Simulation summary

* GaP, nanosheet: r²SCAN lowest optical phonon at the zone centre (negative if imaginary) -79.74 cm⁻¹
* trigonal Ti$_{2}$VCu$_{3}$ in P3m1, at 2 gigapascals: LDA change in volume -1.257 %
* hexagonal BaSnS$_{3}$ in P6$_{3}$/mmc: GGA-PBEsol (remark: without LO-TO splitting) highest zone-center phonon 342 cm-1
* monoclinic MnFe$_{5}$Sn$_{2}$Ge$_{2}$ in Cm: GGA-PBE shortest distance from Sn to its first shell of neighbours 2.592 Å, longest distance from Sn to its first shell of neighbours 2.993 Å
* monoclinic Pt$_{2}$Ni$_{2}$GeSi$_{3}$ in Pm: PET-OMat-S (machine-learned potential) (remark: without LO-TO splitting) highest zone-center phonon 381 cm-1
* 4H-ZnS in P63mc: GGA-PBEsol static dielectric constant 8.9 [observed: ZnS (F-43m): static permittivity = 8.9 (300 K, oscillator fit to infrared reflectivity)]
* trigonal W$_{2}$MoO$_{9}$ in P$\bar{3}$m1: PET-MAD-S 1.6 (machine-learned potential) volume 13.6 Å³/atom
* orthorhombic In$_{2}$TeS in Fmmm, [001] axis strained uniaxially by -1.6%: r²SCAN longest distance from S to its first shell of neighbours 2.503 Å, mean transverse strain 0.409 %
* zinc-blende AlP, [110] axis strained uniaxially by -1.6%: PBEsol+D3 volume 20.3 Å³/atom
* tetragonal MgVPBr in P4/mmm: GGA-PBE volume 19.2 Å³/atom
* SnZnO2 in P4mm: LDA+U (remark: doubtful) hole mass (harmonic mean over directions) 1.073 m_e
* orthorhombic SnSi$_{2}$CGe$_{2}$ in Imm2: PET-OMat-S (machine-learned potential) volume 19.7 Å³/atom
* monoclinic SbNbTe$_{5}$ in Pm: GGA-PBEsol hole mass (harmonic mean over directions) 0.406 m_e
* trigonal HgZn$_{2}$SeTe$_{2}$ in P3m1, (0001)-plane biaxial strain: -3.6%, cell clamped out of plane: Stillinger-Weber (force field) energy relative to the unstrained cell 33.77 meV/atom, mean in-plane stress, positive in tension -6.398 GPa
* tetragonal CuSe in P4$_{2}$/mmc: LDA density of states within about 0.2 eV of the Fermi level 0.325 states/eV per atom, mean Fermi velocity 7.855 10⁵ m/s
* cubic SnC$_{7}$ in P$\bar{4}$3m: GW (G₀W₀@PBE) computed smallest direct gap 2.400 eV